DFT results

Ni-Fe compound NiFe (#166), (10-11) face, 4.3 Å thick film | GGA-PBEsol | work function: 4.72 eV
TiIrSi2 (titanium iridium silicide) (#11), (0 0 1) face, 12.0 Å thick film | r²SCAN | work function: 5.00 eV
Y-Ag compound YAg2 (#139), (1 0 0) face, 5.4 Å thick film | PW91 | work function: 3.60 eV
TiGaSb (Fdd2), (100) surface, 6.7 Å film | rev-vdW-DF2 | work function: 4.25 eV
TiVGe2Si2 (#5), (1 0 0) face, 4.2 Å thick film | GGA-PBEsol | work function: 4.45 eV
beta-nickel diarsenide, (1 0 0) face, 7.0 Å thick film | GGA-PBEsol | work function: 4.86 eV
NaPd3 (I4/mmm), (100) surface, 3.9 Å film | GGA-PBE | work function: 3.35 eV
face-centered cubic aluminium, (1 1 1) face, 14.0 Å thick film | DFT-LDA | work function: 4.16 eV [measured: work function = 4.25 eV (single crystal, (111) face, clean surface)]
Zr4TiC5 (C2/m), (100) surface, 14.2 Å film | GGA-PBE | work function: 3.44 eV
Ca-Hg compound Ca3Hg2, (100) slab, film thickness ~8 Å | PBE+D4 | work function: 3.02 eV
orthorhombic palladium diselenide (#61), (1 0 0) face, 9.5 Å thick film | GGA-PBEsol | work function: 5.01 eV [measured: PdSe2 (puckered pentagonal layered, Pbca): work function = 4.88 eV (film, 20 layers, Kelvin probe force microscopy)]
Ni-Cu-Al compound NiCuAl2 (#8), (0 1 0) face, 4.4 Å thick film | GGA-PBE | work function: 4.40 eV
Mn-Ni-Zn compound Mn2NiZn (#123), (1 1 0) face, 4.1 Å thick film | GGA-PBE | work function: 4.36 eV
Ti2Ga (P63/mmc), (10-10) surface, 15.5 Å film | DFT-LDA | work function: 3.99 eV
WGeSi (Cmcm), (010) surface, 16.1 Å film | GGA-PBEsol | work function: 4.38 eV
Li-Sn compound Li2Sn5 (#127), (1 0 0) face, 5.1 Å thick film | r²SCAN | work function: 3.92 eV
ZrNb3C4 (zirconium niobium carbide) (#166), (11-20) face, 4.8 Å thick film | r²SCAN | work function: 3.75 eV
Zr-Ir compound Zr2Ir (#140), (1 0 1) face, 6.4 Å thick film | DFT-LDA | work function: 4.06 eV
orthorhombic nickel monosilicide (#62), (1 0 0) face, 13.0 Å thick film | GGA-PBEsol | work function: 4.92 eV [measured: NiSi (Pnma): work function = 4.82 eV]
WMoGeSi3 (#38), (0 1 0) face, 4.6 Å thick film | r²SCAN | work function: 4.45 eV
ordered Ta0.5Nb0.5C (#187), (11-20) face, 7.4 Å thick film | GGA-PBE | work function: 4.06 eV
NbWS4 (niobium tungsten sulfide) (#8), two-dimensional structure, 2 monolayers | PBE+rVV10L | work function: 5.95 eV
SrSnP (strontium tin phosphide) (#129), (1 0 0) face, 8.6 Å thick film | PW91 | work function: 3.06 eV
TiPtSi2 (titanium platinum silicide), (010) slab, film thickness ~11 Å, plane indexed on the ordered lattice | GGA-PBE | work function: 3.94 eV